compound & symmetry & case & theory & remark & result & observed \\
\hline
CdI2-type GeI2 & - & - & r²SCAN+rVV10 & - & incompressibility 18 GPa & - \\
monoclinic AgCd2AlS4 & Cm & - & HSE & with a line 97% as strong at 461 cm⁻¹ & frequency ω of the mode with the highest IR intensity at the HSE06 level 404 cm-1 & - \\
TiO(SO4) & Pnma & gap: HSE06, wavelength: 589, thickness: 500 & r²SCAN with independent particles and HSE06's gap, at 589 nm & - & index of refraction at λ = 589 nm (if hν is below the direct bandgap) 1.91; refractive-index anisotropy Δn at 589 nm (when below the direct energy gap) 0.145 & - \\
Y2FeCo2 & Cmce & double counting: fixed, bands: r2scan, kelvin: 600 & r²SCAN+DMFT at 600 K with a fixed double counting, paramagnetic, with an assumed rate for phonons & - & DMFT-calculated dc resistivity in the PM phase at 600 K 128 μΩ-cm & - \\
Y2Zn17 & R-3m & - & r²SCAN & - & G-modulus 64 GPa; elastic modulus (E) 157 GPa & - \\
W2C & Pbcn & - & r²SCAN & - & average volume per atom 12.4 Å^3/atom & - \\
cubic ordered Mg0.25Zn0.75Te(211) surface & P-43m & - & r²SCAN & - & surface energy per unit area 0.48 J/m^2 & - \\
phenacite-type Ge3N4 & - & - & PBEsol, of the electrons alone, at long wavelengths & - & real part of the refractive index 2.277; n_max − n_min 0.026 & Ge3N4 (Fd-3m): refractive index 2.4 (Brillouin scattering combined with laser ultrasonics) \\